Computed values

matlockite-type PbBrF was studied in HSE06, where its V/N equals 23.1 A^3/atom. When it is measured, the volume is 22.10 Å³/atom (diffraction).
Within r²SCAN+rVV10, full-Heusler Ni2ZrSn is found to have a V/N of 15.2 A^3/atom. As measured, it has a volume of 15.38 Å³/atom (diffraction).
Cs2CO3 (P21/c) was studied in AM05, where its V/N equals 22.1 A^3/atom. In experiments on it, the volume is 21.21 Å³/atom (diffraction).
Rh2Si (Pnma) was studied in r2SCAN, where its V/N equals 13.2 A^3/atom.